SevenNet-0 (machine-learned potential) predicts that NbO8Sc2Ta in P2, monoclinic has a cell volume per atom of 12 Å³/atom. PET-MAD-S 1.6 (machine-learned potential) predicts that CoGe2HfSi2 in R3m, rhombohedral has a cell volume per atom of 16 Å³/atom. GGA-PBE gives lanthanum lutetium oxide in P3m1, trigonal a cell volume per atom of 15 Å³/atom. GGA-PBE predicts that Cd4SSeTe2 in C2/m has a cell volume per atom of 25 Å³/atom. In the lab, CuInO2 (R-3m) at ambient pressure shows a volume of 13.60 Å³/atom (diffraction). GGA-PBE gives copper indium oxide in P4mm, tetragonal (at p = 2 GPa) a cell volume per atom of 13 Å³/atom. PET-MAD-S 1.6 (machine-learned potential) gives O3Se3W2 in Cmm2, orthorhombic a cell volume per atom of 28 Å³/atom. Measurements on ZnSb (Pbca) at ambient pressure find a volume of 24.41 Å³/atom (diffraction). GGA-PBEsol gives orthorhombic zinc monoantimonide (at p = 4 GPa) a cell volume per atom of 22 Å³/atom. rev-vdW-DF2 gives CaH2InN in P-6m2, hexagonal (at p = 2 GPa) a cell volume per atom of 18 Å³/atom.